Calculated properties

NaVO2 (C2/m) by r2SCAN+rVV10 → net magnetic moment μ 0.00 μ_B/atom
WCo (P-6m2) by SevenNet-0 (machine-learned potential) → V/N 13.4 Å3/atom
Mo2Se3Te (Pmm2), -0.75% biaxial strain in the (010) plane by PBE+D3(BJ) (remark: doubtful) → electron effective mass 0.74 m_0
monoclinic ordered Hf0.25Ti0.75O2 (C2/m), ε = +3% along [010], all other strain components zero by PBEsol (remark: doubtful) → electron effective mass 0.92 m_0
orthorhombic PtPd3Si4 (Amm2) by r²SCAN → density of states within about 0.2 eV of the Fermi energy 0.195 states/eV per atom
orthorhombic Nb4Zn3Ga6Si3 (Pmm2) by PET-OMat-S (machine-learned potential) → V/N 15.5 Å3/atom
trigonal ordered MgS0.25Se0.5Te0.25 (P3m1) by PET-OMAD-S (machine-learned potential) → V/N 26.8 Å3/atom
tetragonal KMnF3 (P4/mmm), using the KFeF3 cell parameters by LDA → largest on-site spin moment 4.464 μ_B; vs expt.: KMnF3 (Pnma): ordered moment 4.8 μB (for Mn, give or take 0.2, at 10 K, by neutron diffraction, on a powder)